compound; space group; system; functional; remark; result; lab value
In6P5As; Pmm2, No. 25; -; DFT (LDA); -; hole mass (harmonic mean over directions) 0.075 m_e; -
LiAgAl2Te3Se; Cm, No. 8; -; PET-OMat-S (machine-learned potential); -; bulk modulus 37 GPa; -
wolframite-type scandium tantalate; -; -; TPSS; -; computed smallest direct gap 4.276 eV; -
TaNi4Al5; P4/mmm, No. 123; -; DFT-PBEsol; -; resistivity at 300 K 13.8 μΩ cm; -
Ba2Sb; Fm-3m, No. 225; at the lattice parameters of Ba2As; AM05; -; "density of states within about 0.2 eV of the Fermi level 0.832 states/eV per atom; mean Fermi velocity 3.245 10⁵ m/s"; -
ordered BaTeSe0.5S0.5; P1, No. 1; biaxially strained by +2.4% in the (001) plane; DFT-HSE06; -; volume 37.8 Å³ per atom; -
CdSbP; C2, No. 5; -; DFT-PBEsol; -; elastic Debye temperature 211.5 K; -
rhodium diarsenide; P2_1/c, No. 14; -; PBEsol+DMFT; -; computed band gap 0.32 eV; optical gap = 1.15 eV (powder, 298 K, diffuse reflectance)
Pb3CdSe4; C2/m; -2.25% biaxial strain in the (010) plane; DFT (LDA); -; computed band gap 0.58 eV; -
CTi2; P-3m1; -; RPA@r2SCAN; doubtful: it includes the strain energy of another functional's geometry; formation energy -0.63 eV per atom; -
Mg2Cd4S3Se3; P3m1; at 4.5 GPa; DFT-HSE06; -; computed smallest direct gap 2.225 eV; -
silver carbonate; P2_1/m, No. 11; biaxially strained by +0.75% in the (010) plane; DFT-PBEsol; -; computed band gap 0.48 eV; unstrained Ag2CO3 (monoclinic, P21/m): band gap = 2.5 eV
NaAgF2; P2_1/m, No. 11; -; evGW@r2SCAN; -; computed band gap 4.23 eV; -
MgAl2SiO6; R-3; -; DFT-HSE06; -; computed band gap 7.69 eV; -
WAlS4; Cmmm, No. 65; +5.4% shear deformation between [100] and [001]; optPBE-vdW; -; "density of states within about 0.2 eV of the Fermi level 0.624 states/eV per atom; energy relative to the unstrained cell 10.75 meV/atom; shear stress 3.251 GPa"; -
ordered YAl0.5In0.5Cl4; P-1, No. 2; -; rVV10; -; volume 28.3 Å³ per atom; -
TlCdBiCl6; P312, No. 149; -; DFT-r2SCAN; -; volume 32.3 Å³ per atom; -
RuPd2NiGe2; P-4m2, No. 115; -; DFT-r2SCAN; -; volume 14.4 Å³ per atom; -
ordered Cs1.5Rb0.5AuAs0.5P0.5; Pm, No. 6; -; r2SCAN+D3(BJ); -; computed smallest direct gap 1.155 eV; -
Mg2Sc2Ni; I4/mmm, No. 139; biaxially strained by -2% in the (001) plane; MACE-MPA-0 (machine-learned potential); without LO-TO splitting; highest zone-center phonon frequency 237 cm⁻¹; -
SrYAgSSe2; Cmcm, No. 63; -; DFT-PBEsol; -; formation energy -1.59 eV per atom; -
CaCd2Sb2; P-3m1, No. 164; at 8 GPa; DFT-r2SCAN; -; "lattice constant a 4.500 Å; lattice constant c 7.211 Å; density 6.676 g/cm³; mean distance to the nearest neighbour 2.851 Å; shortest distance from Cd to its first shell of neighbours 2.794 Å; longest distance from Cd to its first shell of neighbours 3.194 Å"; CaCd2Sb2 (P-3m1) at ambient pressure: a = 4.649, c = 7.597 Å (diffraction)
SrCaAuAs; F-43m, No. 216; -; PET-OMAD-S (machine-learned potential); without LO-TO splitting; highest zone-center phonon frequency 160 cm⁻¹; -
Fr2AgGaF6; Fm-3m; -0.75% biaxial strain in the (111) plane; PET-MAD-S 1.6 (machine-learned potential); without LO-TO splitting; highest zone-center phonon frequency 465 cm⁻¹; -